SrGa2O4 (#62), on the lattice of CaGa2O4
functional: MN12-SX
calculated band gap: 5.50 eV
experiment: unstrained SrGa2O4 (phase not stated): optical gap = 4.7 eV (optical absorption)

wurtzite InAs
functional: r2SCAN0
calculated band gap: 1.47 eV
experiment: InAs (wurtzite, P63mc): band gap = 0.44 eV (nanostructure, 300 K, polarized photocurrent spectroscopy)

Hg2Be5S7 (#119)
functional: GGA-PBEsol
calculated band gap: 0.95 eV

CaNi4In2Sn (R-3m)
functional: WC
calculated band gap: 0.00 eV

HfSnPt2Se8 (#12)
functional: HSE
calculated band gap: 0.00 eV

Fe7Ni5 (Pmm2)
functional: HSE12s
calculated band gap: 0.00 eV

As4GeS8 (#216), at 3 GPa
functional: PBE0
calculated band gap: 2.19 eV

cinnabar-type HgSe, +1.2% shear strain between [11-20] and [1-100]
functional: TASK
calculated band gap: 1.42 eV
experiment: unstrained HgSe (F-43m): band gap = 0.0 eV (zero-gap material)

TaAg2Al2Ge (I4/mmm), on the lattice of TaNi2Al2Ge
functional: r²SCAN
calculated band gap: 0.00 eV

MgMnAu2 (#225)
functional: r2SCAN+SOC
calculated band gap: 0.00 eV

Pd2NiSiGe2 (#115)
functional: DFT-LDA
calculated band gap: 0.00 eV

Ca2NiAu3Ga4 (#115), +1.2% biaxial strain in the (100) plane
functional: DFT-LDA
calculated band gap: 0.00 eV

SrRuSn3 (#107)
functional: SCAN+rVV10
calculated band gap: 0.00 eV

CaEuFe4Si4 (Cmmm), -3% biaxial strain in the (010) plane
functional: HSE
calculated band gap: 0.00 eV

Sn3SeTe2 (P-3m1)
functional: M08-SO
calculated band gap: 1.83 eV

CrPt5 (#6)
functional: HSEsol
calculated band gap: 0.00 eV

MoSeTe (C2/m)
functional: rVV10
calculated band gap: 0.00 eV

Ti2Fe2Rh2GaAl (#115)
functional: DFT-LDA
calculated band gap: 0.00 eV

MgVO3 (#63)
functional: mBJ
calculated band gap: 3.34 eV

In4PSb3 (#160), -0.75% uniaxial strain along [0001]
functional: HSE
calculated band gap: 0.00 eV

Pt5Cu7 (#65), on the lattice of Ni5Cu7
functional: optB88-vdW
calculated band gap: 0.00 eV

SnCd2S2Se (#107)
functional: DFT-LDA
calculated band gap: 0.00 eV

Co5NiCu4 (#156)
functional: HSE
calculated band gap: 0.00 eV

CoPt3Ni2Si3 (#44), +1.5% uniaxial strain along [001]
functional: v2-sregTM
calculated band gap: 0.00 eV

Y4Ag2ZnGa (#166)
functional: HSE
calculated band gap: 0.00 eV

CaGa2S4 (I4/m)
functional: HSE
calculated band gap: 4.09 eV
experiment: CaGa2S4 (orthorhombic, Fddd): band gap = 4.2 eV

Sb2SSe2 (#12), at 0.5 GPa
functional: rev-vdW-DF2
calculated band gap: 0.40 eV
experiment: Sb2SSe2 (alloy, Pnma): band gap = 1.25 eV (nanostructure, optical absorption)

SnS2 (#166), +1.2% uniaxial strain along [1-100]
functional: HSE06+D3
calculated band gap: 2.13 eV
experiment: unstrained SnS2 (berndtite, P-3m1): band gap = 2.1 eV

Ba2HgAs2 (#36), -2.4% biaxial strain in the (001) plane
functional: HSE
calculated band gap: 0.64 eV

LaIr2Zn2 (#139)
functional: GGA-PBEsol
calculated band gap: 0.00 eV

AgC4N3 (Ima2), at 6 GPa
functional: HSE06+D3(BJ)
calculated band gap: 4.07 eV

Ti4N3 (#65)
functional: GGA-PBEsol
calculated band gap: 0.00 eV